[hybrid DFT (HSE06)] Zn2SiS2 [Imm2, No. 44]: calculated band-gap energy = 2.3 eV
[hybrid DFT (HSE06)] lead aluminum tantalum oxide (Pb2AlTaO6) [Fm-3m, No. 225]: calculated band-gap energy = 3.8 eV
[TASK] CuGa2AsS2 [I-4m2, No. 119]: calculated band-gap energy = 0.9 eV
[DD-RSH-CAM with spin-orbit coupling] barium lead aluminum oxide (BaPbAl4O8) [Ama2, No. 40]: calculated band-gap energy = 6.9 eV
[hybrid DFT (HSE06)] yttrium chromium boride (YCrB4) [Pbam, No. 55]: calculated band-gap energy = 0.0 eV; vs experiment: band gap = 0.17 eV
[hybrid DFT (HSE06)] ordered Hf0.5Zr0.5S3 [Pm, No. 6]: calculated band-gap energy = 2.0 eV
[hybrid DFT (HSE06)] chromium zirconium vanadium oxide (CrZrV2O6) [R3, No. 146]: calculated band-gap energy = 1.3 eV
[DFT (r2SCAN)] beryllium nickel oxide (BeNiO2) [P42/mmc, No. 131]: calculated band-gap energy = 0.1 eV
[DFT (r2SCAN)] Co2ZnGa [I4/mmm]: calculated band-gap energy = 0.0 eV
[optB86b-vdW] yttrium carbide (Y3C2) [P-3m1, No. 164]: calculated band-gap energy = 0.0 eV
[hybrid DFT (HSE06)] CuMgHg2GaTe5 [C2221]: calculated band-gap energy = 0.9 eV
[DFT (r2SCAN)] Hf3Zr3Cu2Au intermetallic [I4mm, No. 107]: calculated band-gap energy = 0.0 eV
[hybrid DFT (HSE06)] CaRe2N4 [Pnnm]: calculated band-gap energy = 0.7 eV
[DFT (r2SCAN)] Pd4ZnAl3 intermetallic [I4/mmm, No. 139]: calculated band-gap energy = 0.0 eV
[hybrid DFT (HSE06)] lutetium molybdenum oxide (Lu2MoO6) [P2/c, No. 13]: calculated band-gap energy = 3.7 eV
[hybrid DFT (HSE06)] Mg3Be2N3F [P21/m, No. 11]: calculated band-gap energy = 3.2 eV
[hybrid DFT (HSE06)] KCuCrO4F [Pna21]: calculated band-gap energy = 3.0 eV
[hybrid DFT (HSE06)] Cs3AsTe4 [Pnma, No. 62]: calculated band-gap energy = 1.0 eV
[HSE06+D3] ordered W0.25Mo0.75Se0.5S1.5 [P3m1, No. 156]: calculated band-gap energy = 1.2 eV
[hybrid DFT (HSE06)] Mg6As3P [P-3m1]: calculated band-gap energy = 1.6 eV
[hybrid DFT (HSE06)] ScSiS3 [P-31m, No. 162]: calculated band-gap energy = 1.9 eV
[hybrid DFT (HSE06)] aluminum hafnium nitride (Al8Hf3N12) [P31m, No. 157]: calculated band-gap energy = 2.7 eV
[DFT (r2SCAN)] SrCaSn intermetallic [F-43m, No. 216]: calculated band-gap energy = 0.8 eV
[hybrid DFT (HSE06)] indium oxyhydroxide [Pmn21, No. 31]: calculated band-gap energy = 3.6 eV; vs experiment: optical gap = 3.7 eV (at an unstated temperature, by diffuse reflectance, on a powder)